DFT results

cubic double perovskite Ba2CaMoO6 by DFT (PBE) (remark: doubtful: it includes the strain energy of another functional's geometry) -> ΔEf -2.73 eV atom⁻¹
LuScGeSiO7 (P1) by MACE-MPA-0 (machine-learned potential) -> ΔEf -3.08 eV atom⁻¹
LaYScAlO6 (R3) by DFT (PBEsol) (remark: doubtful: it includes the strain energy of another functional's geometry) -> ΔEf -3.46 eV atom⁻¹
Cr2AsPS8, 2D sheet by r2SCAN meta-GGA -> ΔEf -0.52 eV atom⁻¹
ordered Mg0.2Zn0.8S (R3m) by r2SCAN meta-GGA (remark: doubtful: it includes the strain energy of another functional's geometry) -> ΔEf -1.10 eV atom⁻¹
Ta3Hf2C5 (Cm) by PW91 (remark: doubtful: it includes the strain energy of another functional's geometry) -> ΔEf -0.22 eV atom⁻¹
SnF2 (Fm-3m) by LAK (remark: doubtful: it includes the strain energy of another functional's geometry) -> ΔEf -2.45 eV atom⁻¹; vs experiment: SnF2 (C2/c): formation enthalpy -672.1 kJ/mol (at 298 K, by solution calorimetry)
Mn3VFe4Co4Si4 (P-43m) by PET-OMat-S (machine-learned potential) -> ΔEf -0.43 eV atom⁻¹
ordered HfS0.5SeTe0.5 (Pm) by PET-OMAD-S (machine-learned potential) (remark: doubtful: it includes the strain energy of another functional's geometry) -> ΔEf -1.27 eV atom⁻¹
CaMg2AsN (C2/m) by DFT-LDA -> ΔEf -0.90 eV atom⁻¹
Ta4Nb2C3 (Cm) by DFT (PBEsol) -> ΔEf -0.60 eV atom⁻¹
TiSn2S3Se3 (R3), 2D sheet, thickness 1 layer by DFT-LDA (remark: doubtful: it includes the strain energy of another functional's geometry) -> ΔEf -0.63 eV atom⁻¹
ordered SnS0.5Se0.5 (Amm2), 2D sheet, thickness 1 layer by r2SCAN+rVV10 -> ΔEf -0.35 eV atom⁻¹
CoNiCu2 (Pmm2) by DFT (PBE) -> ΔEf 0.05 eV atom⁻¹
CaCdZn2O4 (Amm2) by BLYP+D3 -> ΔEf -2.01 eV atom⁻¹
Ba2SrTi3O9 (Cmmm) by r2SCAN meta-GGA -> ΔEf -3.46 eV atom⁻¹
L12 PdAu3 by PET-MAD-S 1.6 (machine-learned potential) -> ΔEf -0.08 eV atom⁻¹; vs experiment: PdAu3 (alloy, Fm-3m): formation enthalpy -32 kJ/mol (298 K, direct reaction calorimetry)
A-type Lu2O3 by PBE+D3(BJ) (remark: doubtful: it includes the strain energy of another functional's geometry) -> ΔEf -3.56 eV atom⁻¹; vs experiment: Lu2O3 (body-centred cubic, Ia-3): formation enthalpy -448.9 kcal/mol (298.15 K)
η2-AlCu (C2/m) by MACE-MPA-0 (machine-learned potential) -> ΔEf -0.21 eV atom⁻¹; vs experiment: formation enthalpy -9.8 kcal/mol (298 K)
Zr4CuAuSe8 (F-43m) by DFT (PBEsol) -> ΔEf -1.06 eV atom⁻¹
Al2InAs3 (Cmc2_1) by PET-OMat-S (machine-learned potential) -> ΔEf -0.39 eV atom⁻¹
ordered GaSb0.8As0.2 (I-4) by rSCAN (remark: doubtful: it includes the strain energy of another functional's geometry) -> ΔEf -0.28 eV atom⁻¹
WMo2Si6 (Immm) by DFT-LDA (remark: doubtful: it includes the strain energy of another functional's geometry) -> ΔEf -0.54 eV atom⁻¹
ordered Mg3P1.5As0.5 (R-3m) by DFT (PBEsol) -> ΔEf -0.46 eV atom⁻¹
NbTi3O8 (Cmmm) by LAK (remark: doubtful: it includes the strain energy of another functional's geometry) -> ΔEf -3.21 eV atom⁻¹
HfTa3Nb2N6 (Cm) by DFT (PBE) -> ΔEf -1.06 eV atom⁻¹
Lu3Pt3In2Sn (Amm2) by PET-OMAD-S (machine-learned potential) -> ΔEf -1.00 eV atom⁻¹
InAl2BP4 (P3m1) by r2SCAN meta-GGA -> ΔEf -0.30 eV atom⁻¹
CdMg2O3 (R3) by MACE-MPA-0 (machine-learned potential) -> ΔEf -2.20 eV atom⁻¹
BiSeI (Pnma) by DFT (PBE) -> ΔEf -0.49 eV atom⁻¹; vs experiment: formation enthalpy -102.4 kJ/mol (powder, 298 K, EMF with an ionic-liquid electrolyte)
MoReS2Se2 (Cm), 2D sheet, thickness 1 layer by rev-vdW-DF2 (remark: doubtful: it includes the strain energy of another functional's geometry) -> ΔEf -0.48 eV atom⁻¹
In2ScGaAl2N6 (Cm) by DFT (PBEsol) (remark: doubtful: it includes the strain energy of another functional's geometry) -> ΔEf -0.80 eV atom⁻¹